Calculated properties

Crystal, Space group, Case, Theory, Remark, Result, experimental value
Hf2PtCu, -, "(110) film, about 9 Å thick, with Au for the outermost Cu", DFT-r2SCAN, -, density of states N(E) averaged over approximately E_F ± 0.2 eV 0.690 states/eV per atom, -
AuCuSn2, Pnnm, -, DFT (LDA), -, density of states N(E) averaged over approximately E_F ± 0.2 eV 0.315 states/eV per atom, -
WMo, Cmme, "(110) surface, 9.0 Å film", DFT-PBEsol, -, density of states N(E) averaged over approximately E_F ± 0.2 eV 0.820 states/eV per atom, -
Fe3Sn, P6_3/mmc, -, LDA (VWN), -, density of states N(E) averaged over approximately E_F ± 0.2 eV 0.737 states/eV per atom; DOS spin polarization near E_F -20.27 %; largest local magnetic moment (spin contribution) 2.143 μB, "ordered moment 2.27 μB (single crystal, for Fe, 2 K, SQUID saturation magnetisation per Fe)"
Sc3In, -, "film with its surfaces parallel to the (111) planes, about 8 Å thick, with Al for the outermost In", DFT-PBE, -, density of states N(E) averaged over approximately E_F ± 0.2 eV 1.496 states/eV per atom, -
PdNiSi2, Pmn21, "(010) surface, 16.1 Å film", DFT-PBEsol, -, density of states N(E) averaged over approximately E_F ± 0.2 eV 0.387 states/eV per atom, -
(010)-oriented WNbO4 surface, Cmmm, 7.0 Å film, DFT-PBEsol, -, density of states N(E) averaged over approximately E_F ± 0.2 eV 0.448 states/eV per atom, -
TaN, -, "film with its surfaces parallel to the (10-10) planes, about 8 Å thick, with Hf for the outermost Ta", DFT-PBEsol, -, density of states N(E) averaged over approximately E_F ± 0.2 eV 0.348 states/eV per atom, -
(100)-oriented MnP-type PtGe surface, Pnma, 11.5 Å film, r²SCAN+rVV10, -, density of states N(E) averaged over approximately E_F ± 0.2 eV 0.319 states/eV per atom, -
RuCuAl4, I422, "(100) surface, 8.9 Å film", DFT-r2SCAN, -, density of states N(E) averaged over approximately E_F ± 0.2 eV 0.504 states/eV per atom, -
orthorhombic MnP, Pnma, -, DFT-PBE, -, density of states N(E) averaged over approximately E_F ± 0.2 eV 0.525 states/eV per atom; DOS spin polarization near E_F -49.27 %; largest local magnetic moment (spin contribution) 1.491 μB, ordered moment 1.3 μB (for Mn)
HfWC, -, "film with its surfaces parallel to the (11-20) planes, about 8 Å thick", DFT-PBE, -, density of states N(E) averaged over approximately E_F ± 0.2 eV 0.706 states/eV per atom, -
rock-salt ScBi, Fm-3m, "(001) surface, 14.9 Å film", BLYP, -, density of states N(E) averaged over approximately E_F ± 0.2 eV 0.166 states/eV per atom, -
KFe2S3, Cmcm, "(110) surface, 20.0 Å film", DFT-r2SCAN, doubtful, density of states N(E) averaged over approximately E_F ± 0.2 eV 0.585 states/eV per atom, -
(10-10)-oriented MnFeTe2 surface, P-3m1, 3.5 Å film, DFT-PBEsol, -, density of states N(E) averaged over approximately E_F ± 0.2 eV 1.098 states/eV per atom; largest local magnetic moment (spin contribution) 3.693 μB, -
(001)-oriented Pt2Ni3Cu surface, P2/m, 12.5 Å film, DFT-PBEsol, -, density of states N(E) averaged over approximately E_F ± 0.2 eV 1.841 states/eV per atom, -
(001)-oriented θ-CuGa2 surface, P4/mmm, 5.8 Å film, rSCAN, -, density of states N(E) averaged over approximately E_F ± 0.2 eV 0.474 states/eV per atom, -
ZrCuSiAs, P4/nmm, "(100) surface, 7.3 Å film", optB88-vdW, -, density of states N(E) averaged over approximately E_F ± 0.2 eV 0.512 states/eV per atom, -
(111)-oriented L12 Au3Ag surface, -, 7.0 Å film, DFT-r2SCAN, -, density of states N(E) averaged over approximately E_F ± 0.2 eV 0.464 states/eV per atom, -
(110)-oriented LiSc surface, P4/mmm, 12.5 Å film, DFT-PBEsol, -, density of states N(E) averaged over approximately E_F ± 0.2 eV 1.440 states/eV per atom, -
(11-20)-oriented CoSi2 surface, P-3m1, 5.6 Å film, DFT (LDA), -, density of states N(E) averaged over approximately E_F ± 0.2 eV 0.841 states/eV per atom, -
(010)-oriented ZrPtSi2 surface, Pmc2_1, 13.8 Å film, revPBE, -, density of states N(E) averaged over approximately E_F ± 0.2 eV 0.630 states/eV per atom, -
(100)-oriented B27 TiSi surface, -, 9.7 Å film, DFT-PBE, -, density of states N(E) averaged over approximately E_F ± 0.2 eV 0.559 states/eV per atom, -
In5N4As, Imm2, -, AM05, -, density of states N(E) averaged over approximately E_F ± 0.2 eV 0.095 states/eV per atom, -
(11-20)-oriented Ag2F surface, P-3m1, 7.2 Å film, DFT-PBEsol, -, density of states N(E) averaged over approximately E_F ± 0.2 eV 0.137 states/eV per atom, -
(001)-oriented MnP-type MoAs surface, -, 12.8 Å film, DFT-PBEsol, -, density of states N(E) averaged over approximately E_F ± 0.2 eV 0.752 states/eV per atom, -
Ta2N, P-3m1, -, DFT-PBE, -, density of states N(E) averaged over approximately E_F ± 0.2 eV 0.388 states/eV per atom; average Fermi velocity 6.488 10⁵ m/s, -
MoP, -, "film with its surfaces parallel to the (10-10) planes, about 14 Å thick, with As for the outermost P", DFT-PBE, -, density of states N(E) averaged over approximately E_F ± 0.2 eV 0.524 states/eV per atom, -
(110)-oriented RuNiAl2 surface, P4/mmm, 6.3 Å film, DFT (LDA), -, density of states N(E) averaged over approximately E_F ± 0.2 eV 0.490 states/eV per atom, -
IrO2, P42/mnm, "(100) surface, 13.5 Å film", optB86b-vdW, -, density of states N(E) averaged over approximately E_F ± 0.2 eV 0.717 states/eV per atom, -
(001)-oriented η-AuSn4 surface, Ccce, 6.7 Å film, revPBE, -, density of states N(E) averaged over approximately E_F ± 0.2 eV 0.559 states/eV per atom, -
Mg2Cu2SnSb, Pmn21, "(100) surface, 8.7 Å film", DFT-r2SCAN, -, density of states N(E) averaged over approximately E_F ± 0.2 eV 0.361 states/eV per atom, -